DFT results

Task: estimate the LDA result for the (001) surface of ZrSnO4 (C2/c) (5.7 Å film).
Answer: CBM depth below vacuum 4.29 eV

Q: What does rev-vdW-DF2 give for a sheet of SnPtSSe3 (Cm) (1 layer) (remark: doubtful)?
A: The CBM depth below vacuum is 5.00 eV.

Task: estimate the r2SCAN result for a (1 0 0)-oriented surface of BeTe₃Zn₂ (#44) (film thickness 8.4 Å).
Answer: CBM depth below vacuum 3.07 eV

Task: estimate the HSE06 result for a (1 0 1)-oriented surface of La₄O₂Sn₃Sr₂ (#139) (film thickness 4.8 Å).
Answer: CBM depth below vacuum 2.05 eV

Q: What does HSE06+D3(BJ) give for an ultrathin sheet of HfSeTe (#8) (number of layers: 2)?
A: The CBM depth below vacuum is 4.76 eV.

Q: What does MS1 give for an ultrathin sheet of AlInSe₃ (remark: doubtful)?
A: The CBM depth below vacuum is 4.78 eV.

Q: What does HSE12s give for a (1 1 0)-oriented surface of Ag₂GeS₂Se (#36) (film thickness 12.0 Å)?
A: The CBM depth below vacuum is 4.27 eV.

Q: What does AM05 give for the (11-20) surface of MgCuAs (P3m1) (8.2 Å film)?
A: The CBM depth below vacuum is 4.00 eV.

Q: What does TM give for a (112̄0)-oriented surface of SSeTlY (#186) (film thickness 6.0 Å)?
A: The CBM depth below vacuum is 2.57 eV.

Task: estimate the HSE03 result for an ultrathin sheet of S₄Se₂Sn₃.
Answer: CBM depth below vacuum 5.08 eV

Q: What does r2SCAN+D3(BJ) give for an ultrathin sheet of Se₂Zr (#186) (number of layers: 4) (remark: doubtful)?
A: The CBM depth below vacuum is 5.33 eV.
In experiments on Se2Zr (P-3m1), the electron affinity is 5.02 eV ((001) face, photoemission threshold minus known band gap).

Q: What does HISS give for a (1 0 0)-oriented surface of AuRbSe (#63) (film thickness 13.5 Å)?
A: The CBM depth below vacuum is 2.22 eV.

Q: What does HSE06 give for the (11-20) surface of CaHfN2 (R-3m) (11.4 Å film)?
A: The CBM depth below vacuum is 1.92 eV.

Q: What does SCAN+rVV10 give for an ultrathin sheet of ordered Hf₀.₅Ti₀.₅S₂ (#12) (number of layers: 4)?
A: The CBM depth below vacuum is 5.74 eV.

Task: estimate the PBEsol result for the (010) surface of CaBi2O4 (C2/m) (8.8 Å film).
Answer: CBM depth below vacuum 2.86 eV

Task: estimate the HSE06 result for a (1 0 0)-oriented surface of AcOPZn (#129) (film thickness 6.1 Å).
Answer: CBM depth below vacuum 2.67 eV